Crystal; Space group; System; Method; Result; measured
cadmium indium sulfide (CdIn2S4); R-3m, rhombohedral; -; rev-vdW-DF2; electron effective mass m* 0.34 m0; CdIn2S4 (Fd-3m): electron mass = 0.18 m_e
AuCu3-type lanthanum tristannide; -; -; HSE06; calculated electronic band gap 0.00 eV; band gap = 0 eV (a metal, no gap)
Ni2CoNb3Si3; P3m1, trigonal; (0001) in-plane biaxial strain of +0.5%; PET-OMat-S (machine-learned potential); mean atomic volume 15.4 Å³/atom; -
CH4Sb2Te; P21212; at 0.5 GPa; TASK; calculated min. direct gap 0.605 eV; -